Calculated properties

formula; space group; method; computed band gap [eV]; experimental value
lanthanum monogermanide; Cmcm, No. 63; DFT-r2SCAN; 0.00; LaGe (Pnma): band gap 0 eV (metallic, no gap)
PdAu2Zn; P4/mmm, No. 123; DFT-HSE06; 0.00; -
CsCu2NiCl8; P-3, No. 147; DFT-HSE06; 0.00; -
LuTa7O19; P-6c2, No. 188; DFT-HSE06; 4.85; -
Li2TlBiCl6; R-3, No. 148; DFT-HSE06; 4.10; -
CHKN4O; P21/c, No. 14; DFT-HSE06; 5.03; -
C13H18ClNO2; P-1, No. 2; DFT-HSE06; 3.83; -
LaInSb2; P4/mmm, No. 123; DFT-HSE06; 0.00; -
Sr3Pd6Sb5; Pmmn, No. 59; DFT-r2SCAN; 0.00; -
C12H8O2; P21/c, No. 14; r²SCAN+rVV10; 0.98; -
LiAg3Ru2O6; C2/m, No. 12; DFT-HSE06; 1.19; band gap 0.1 eV (powder, optical conductivity)
Y2ScMg6; P6/mmm, No. 191; DFT-r2SCAN; 0.00; -